Calculated properties

Q: What does DFT (r2SCAN) give for Cr₂TiNb₁₆VO₁₄ [P4/mmm, #123]?
A: The mean atomic volume is 12.9 Å³/atom.

Task: estimate the DFT (r2SCAN) result for YFeScCrN₄ [Cmmm, #65].
Answer: mean atomic volume 10.8 Å³/atom

Q: What does DFT (r2SCAN) give for TiC₆ [P6/mmm, #191]?
A: The mean atomic volume is 8.6 Å³/atom.

Task: estimate the r²SCAN+U result for Cu₂V₂O₇ [P1̄, #2].
Answer: mean atomic volume 12.2 Å³/atom
In the lab, it shows a volume of 12.24 Å³/atom (diffraction).